Q: What does HSEsol give for the (100) surface of Ca2CuO3 (space group Immm) (8.1 Å film)?
A: The workfunction is 3.42 eV.

Q: What does DFT-r2SCAN give for a Sc-for-Y substitution in Al5NiY (space group P4/mmm) (1/4 substitution)?
A: The ΔE_sub is -0.11 eV.

Task: estimate the BEEF-vdW result for Pt4Pd2Fe2V (space group Cm) (remark: doubtful).
Answer: theoretical VBM–CBM gap 0.00 eV

Task: estimate the DFT-r2SCAN result for a (110)-oriented PdMg5 surface (space group P4/mmm) (9.1 Å thin film).
Answer: specific surface energy 0.89 J/m^2

Task: estimate the vdW-DF-C09 result for RuScSr2O6 (space group R-3) (remark: not the ground state; doubtful: the moment doesn't fit the electron count, so bands are partly filled on this k-mesh).
Answer: largest local spin magnetic moment μ_spin 1.673 μ_B
Experiment gives RuScSr2O6 (P21/c) an ordered moment of 1.97 μB (for Ru, 3 K, neutron powder diffraction).

Q: What does vdW-DF-cx give for Al5N3As2 (space group C2) (remark: doubtful: it includes the strain energy of another functional's geometry)?
A: The formation enthalpy is -0.96 eV per atom.

Q: What does DFT-HSE06 give for a (110)-oriented SnK2Br4 surface (space group C2/m) (8.1 Å thin film)?
A: The specific surface energy is 0.07 J/m^2.

Task: estimate the DFT-r2SCAN result for a neutral Fe vacancy (next to 6 Fe, 4 Ti and 4 Zr) in Fe3Ti2Zr (space group P4/mmm) (54-atom host supercell) (remark: doubtful).
Answer: N(E) within ~0.4 eV of EF 0.351 states/eV per atom